Task: estimate the vdW-DF-cx result for rhombohedral MgLu₂Ni₉ (R3m, rhombohedral).
Answer: computed band gap Eg 0.00 eV

Task: estimate the DFT (PBEsol) result for tetragonal CdZn₂SSe₂(100) (I4̄m2, tetragonal) (4.0 Å thin film).
Answer: computed band gap Eg 2.05 eV

Task: estimate the r²SCAN+D3(BJ) result for an ultrathin sheet of trigonal HfTi₂Te₆ (P3̄1m, trigonal) (layer count 4).
Answer: computed band gap Eg 0.00 eV

Task: estimate the HSE06 hybrid DFT result for cubic HgF₂(110) (Fm3̄m, cubic) (21.5 Å thin film).
Answer: computed band gap Eg 2.78 eV

Q: What does WC give for monoclinic Ba₃Al₂GeSi (C2/c, monoclinic)?
A: The computed band gap Eg is 0.00 eV.

Q: What does DFT-LDA give for tetragonal AuSn₅P₄ (I4/mmm, tetragonal)?
A: The computed band gap Eg is 0.00 eV.

Q: What does vdW-DF-C09 give for orthorhombic BaCoO₃(100) (Cmcm, orthorhombic) (8.5 Å thin film)?
A: The computed band gap Eg is 0.00 eV.

Task: estimate the SCAN result for the (001) surface of rock-salt GaTe (Fm-3m) (17.4 Å film).
Answer: computed band gap Eg 0.00 eV
In the lab, bulk GaTe (monoclinic layered, C2/m) shows a band gap of 1.66 eV (photoluminescence).

Task: estimate the HSE06 hybrid DFT result for tetragonal ZrNbN(101) (P4/nmm, tetragonal) (9.1 Å thin film).
Answer: computed band gap Eg 0.00 eV

Q: What does HSEsol give for rhombohedral AsP (R3̄m, rhombohedral)?
A: The computed band gap Eg is 0.00 eV.
In the lab, AsP (alloy, Cmce) shows a band gap of 0.23 eV (FTIR absorption).

Q: What does HSE06 hybrid DFT give for tetragonal SrAu₂Ge₂ (P4/nmm, tetragonal)?
A: The computed band gap Eg is 0.00 eV.

Q: What does TASK give for gittinsite (CaZrSi₂O₇)?
A: The computed band gap Eg is 6.20 eV.